HSEsol gives ferroelectric orthorhombic hafnium oxide a calculated energy band gap of 5.9 eV. Experiment gives HfO2 (phase not stated) a band gap of 5.68 eV. SevenNet-0+D3(BJ) (machine-learned potential) gives a 2D sheet of I2LaO2Y (space group Imma) (2L) a cleaving energy of 0.4 J m⁻². PBEsol gives the point defect Ge_Ga in BGaSb2 (space group R3m) (25% Ge doping) an average DOS within approximately ±0.4 eV of the Fermi level of 0.204 states/eV per atom. PET-MAD-S 1.6+D3(BJ) (machine-learned potential) predicts that Al2BaTe4 (space group I422) has a V/N of 35 Å³ per atom. Experiment gives Al2BaTe4 (P4/nbm) a volume of 34.77 Å³/atom (diffraction). MACE-MPA-0 (machine-learned potential) gives the point defect Hf_Cu× in MoSi2-type CuHf2 (27-atom supercell, Hf-rich conditions) a defect formation enthalpy ΔHf of 1.2 eV. LDA gives CdCl6Cs2Hg (space group Fm-3m) a V/N of 27 Å³ per atom. PBE predicts that the point defect Br_I (3-fold site) in I2N2Pd3Y (space group Cc) (substituted fraction x = 1/8) has a substitutional energy of -0.3 eV. PBE gives BCoFe(0 1 0) surface (space group Ima2) (d_slab = 10.0 Å) a work function Φ of 3.4 eV. PBE predicts that a 2D sheet of Ge2S5Sc2 (space group P-3m1) (2L) has a valence band maximum below the vacuum level of 6.0 eV. SevenNet-0 (machine-learned potential) gives HfN6Ti3Zr2(1 0 0) surface (space group C2/m) (d_slab = 14.0 Å) a surface energy σ of 2.2 J m⁻². SCAN gives ordered Cs0.25K0.25Na0.5 (space group P4/mmm) (remark: doubtful: it includes the strain energy of another functional's geometry) a ΔE_mix vs. P4/mmm CsK3 and P4/mmm CsNa3 of -0.180 meV atom⁻¹. PBE gives AsCdHgI(11-20) surface (space group R3m) (d_slab = 9.2 Å) an average nearest-neighbor distance of 2.620 Å, a film thickness t from the outermost nuclear positions of 7.719 Å and a shortest nearest-neighbor distance of 2.511 Å.